Computed values

| crystal | space group | system | experimental value | functional | remark | result |
|---|---|---|---|---|---|---|
| ScMo₂Cr | P2/m, monoclinic | - | - | PBE | - | atomic volume 15.8 Å3/atom |
| PtMg₂ | Fm3̄m, cubic | on the lattice of PtIn2 | - | PBE | - | frequency of the lowest Γ-point optical mode (negative values denote imaginary frequencies) 155.2 cm-1 |
| Tl₄SnS₄ | P4̄3m, cubic | - | - | LDA | without LO-TO splitting | highest Γ-point phonon frequency 325 cm-1 |
| Ru4Ge3C | R3 | - | - | PBE+rVV10L | doubtful: it includes the strain energy of another functional's geometry | enthalpy of formation 0.05 eV per atom |
| ordered Sb₀.₅P₁.₅Ga₀.₅Al₀.₅ | P3m1, trigonal | - | - | PBEsol | - | atomic volume 23.2 Å3/atom |
| Y₃AlN₄ | P3m1, trigonal | on the lattice of In3AlN4 | - | PBEsol | doubtful | hole effective mass (harmonic mean over directions) 4.029 mₑ |
| kesterite Cu₂ZnSnSe₄ | I4̄, tetragonal | +2.25% shear strain between [110] and [001] | unstrained Cu2ZnSnSe4 (I-4): band gap 1.0 eV | r2SCAN | - | calculated band gap E_g 0.00 eV |
| Ge₂SbGaTe₅ | P3m1, trigonal | +2.4% uniaxial strain along [0001] | - | LDA | - | mean density of states in a window of roughly ±0.2 eV centred on E_F 0.335 states/eV per atom |
| KLaNb₂O₆ | P4/mmm, tetragonal | - | - | MACE-MPA-0 (machine-learned potential) | - | atomic volume 13.5 Å3/atom |
| Cu2SnS3 | Cm | Imm2 order | - | LAK | doubtful: it includes the strain energy of another functional's geometry | total energy with respect to the Cc-ordered phase 0.132 meV per atom |
| CuAu-type MgIn | - | -1% biaxial strain in the (110) plane | - | PBE | - | frequency of the lowest Γ-point optical mode (negative values denote imaginary frequencies) 123.4 cm-1 |
| TiNbAl₆ | Cmmm, orthorhombic | - | - | PBE | - | frequency of the lowest Γ-point optical mode (negative values denote imaginary frequencies) 161.3 cm-1 |
| NbMo₃N₄ | P2/m, monoclinic | -1.5% uniaxial strain along [001] | - | PBEsol | - | atomic volume 9.9 Å3/atom |
| pyrochroite H₂MnO₂ | P3̄m1, trigonal | - | bulk modulus 37 GPa (CdI2-type layered hydroxide, high-pressure powder XRD) | rev-vdW-DF2 | not the ground state | K_0 52 GPa |
| FeNi | R-3m | - | FeNi (alloy, Fm-3m): ordered moment 2.6 μB (for Fe, neutron diffuse scattering) | LDA | - | mean density of states in a window of roughly ±0.2 eV centred on E_F 1.082 states/eV per atom; mean Fermi velocity ⟨v_F⟩ 3.219 10⁵ m/s; spin polarization around the Fermi energy -27.60 %; highest spin magnetic moment among all atomic sites 2.202 μB |
| trigonal GeSb₄Te₇ | - | - | formation enthalpy -135.32 kJ/mol (layered tetradymite-like, 298 K, silver-saturated, extrapolated from 455-505 K, EMF of galvanic cells) | optB88-vdW | - | enthalpy of formation -0.14 eV per atom |
| Ga₄Al₄N₇As | Pm, monoclinic | at 4.5 GPa | - | PBEsol+D3(BJ) | - | calculated band gap E_g 0.00 eV |
| ordered Rb₀.₅K₀.₅FeF₃ | P4/mmm, tetragonal | - | - | PBE+U | - | enthalpy of formation -2.80 eV per atom |
| Cr₂MoN₃ | Immm, orthorhombic | - | - | LDA | - | atomic volume 8.7 Å3/atom |
| WMoO6 | P4mm | - | - | rSCAN | doubtful: it includes the strain energy of another functional's geometry | enthalpy of formation -2.21 eV per atom |
| W₂NiAl₅ | P4/mmm, tetragonal | - | - | PBEsol | - | calculated band gap E_g 0.00 eV |
| SbB3O6 | C2 | - | - | PBEsol | - | atomic volume 11.1 Å3/atom |
| Li₈SnO₆ | P6₃cm, hexagonal | - | - | MACE-MPA-0+D3(BJ) (machine-learned potential) | - | single-crystal elastic constant C44 52.41 GPa; Hill-averaged Poisson ratio 0.269; polycrystalline longitudinal sound velocity 6.881 km/s; transverse elastic wave velocity in the polycrystal 3.865 km/s; elastic Debye temperature θ_D 595.5 K |
| elpasolite Cs2NaLaCl6 | Fm-3m | - | - | GW (G₀W₀@PBE) | - | calculated band gap E_g 7.75 eV |